DFT results

When Li₃Te₄TaO₁₂ (P1, no. 1) (-2.25% biaxial strain parallel to (001)) is calculated with HSE06@PBE, the theoretical smallest direct gap is 4.305 eV. When MgZnNBr (R3m) is calculated with PBE+D3(BJ), the electron effective mass is 0.15 m₀. We ran PET-MAD-S 1.6 (machine-learned potential) on ZrTiSi₄ (Amm2, no. 38) (+1% biaxial strain parallel to (001)) and found that its strain energy Es is 2.811 meV per atom and its direction-averaged in-plane stress σip (positive for tension) is 2.865 GPa. When CeRuPO (P4/nmm, no. 129) (at 20 GPa) is calculated with GGA-PBE (remark: doubtful: the average over energy may be far from the value at the Fermi level itself, and can even change the other way), the D(E) averaged from about 0.2 eV below to about 0.2 eV above EF is 0.604 states/eV per atom. When 2H-copper indium oxide (P6₃/mmc, no. 194) (-1.6% biaxial strain parallel to (112̄0)) is calculated with GGA-PBE, the lattice parameter along the a axis is 3.335 angstrom, the lattice parameter c is 11.49 angstrom, the density is 6.213 g/cm^3, the average distance from each atom to its closest neighbor is 1.920 angstrom, the shortest O–X distance (X in the first shell) is 1.832 angstrom and the d_max from O to its first coordination shell is 1.832 angstrom. When β-gallium monoselenide is calculated with PBE+D3(BJ), the cell volume per atom is 24.5 A^3/atom. Experiment gives it a volume of 24.13 Å³/atom (diffraction). When LaYGa2O6 (R32) is calculated with GGA-PBE, the electron effective mass is 0.54 m₀. We ran r²SCAN on Ba2SnTiO6 (Amm2) and found that its cell volume per atom is 13.7 A^3/atom. When AuCu3Sn4 (C2) (-0.5% biaxial strain in the (001) plane) is calculated with DFT-LDA, the D(E) averaged from about 0.4 eV below to about 0.4 eV above EF is 0.318 states/eV per atom, the strain energy Es is 0.464 meV per atom and the direction-averaged in-plane stress σip (positive for tension) is -0.821 GPa. When CdHgS2 (P-4m2) (+6.75% shear strain between [110] and [001]) is calculated with CHGNet 0.3.0+D3(BJ) (machine-learned potential), the lowest optical-branch frequency at the BZ center (negative for an imaginary mode) is 22.80 1/cm. We ran SevenNet-0 (machine-learned potential) on NiAg (P4/mmm, no. 123) and found that its elastic stiffness constant C44 is 50.25 GPa, its ν (Hill average) is 0.343, its polycrystalline longitudinal sound velocity is 4.406 km s⁻¹, its transverse elastic wave velocity in the polycrystal is 2.155 km s⁻¹ and its elastic-constant Debye temperature TD is 297.7 K. When ZrTiN₂O (Cc, no. 9) is calculated with r²SCAN, the hole conductivity effective mass (directional harmonic mean) is 1.497 m₀. We ran GGA-PBEsol on Mo₆PtAl (P4̄m2, no. 115) and found that its lattice parameter along the a axis is 4.938 angstrom, its lattice parameter c is 9.907 angstrom, its density is 10.97 g/cm^3, its average distance from each atom to its closest neighbor is 2.527 angstrom, its shortest Pt–X distance (X in the first shell) is 2.764 angstrom and its d_max from Pt to its first coordination shell is 2.784 angstrom. We ran DFT-LDA on zincblende gallium(III) antimonide (F4̄3m, no. 216) (+2% uniaxial strain parallel to [111]) (remark: without LO-TO splitting) and found that its highest Γ-point phonon frequency is 227 1/cm. As measured, unstrained GaSb (zinc blende, F-43m) has a highest zone-centre phonon of 225.6 cm⁻¹ (Raman scattering). When Si₁₁GeN₁₆ (P1, no. 1) (-2% uniaxial strain parallel to [001]) is calculated with GFN1-xTB (tight binding), the cell volume per atom is 11.4 A^3/atom. When Ti₂Co₃Al₃ (P4̄m2, no. 115) is calculated with PET-OMat-S (machine-learned potential), the cell volume per atom is 13.3 A^3/atom. When D022 tantalum trialuminide is calculated with DFT-LDA, the D(E) averaged from about 0.2 eV below to about 0.2 eV above EF is 0.147 states/eV per atom and the Fermi-surface average of vF is 3.513 10⁵ m/s. When a sheet of FeTaSe₄ (uniaxial ε = +1.2% along the shortest lattice translation) is calculated with PET-MAD-S 1.6 (machine-learned potential), the lowest optical-branch frequency at the BZ center (negative for an imaginary mode) is 64.82 1/cm. When scacchite (manganous chloride) (R3̄m, no. 166) is calculated with HSE (remark: not the ground state), the net magnetization is 1.67 μB per atom. We ran BLYP on RuCoNi₂Si₈ (P4/mmm, no. 123) (remark: doubtful: it includes the strain energy of another functional's geometry) and found that its formation energy per atom is -0.15 eV/atom. We ran GGA-PBE on B2 MnZn (Pm-3m) (-3.6% biaxial strain in the (001) plane) and found that its net magnetization is 0.00 μB per atom. When wurtzite indium monophosphide (P6₃mc, no. 186) is calculated with PW91, the cell volume per atom is 26.8 A^3/atom. When InP (F-43m) is measured, the volume is 25.03 Å³/atom (diffraction). When AgSbO₂ (C2/m, no. 12) is calculated with TPSS, the hole conductivity effective mass (directional harmonic mean) is 0.998 m₀. We ran GGA-PBEsol on Hf₃SnO₈ (Pmm2, no. 25) and found that its cell volume per atom is 11.0 A^3/atom.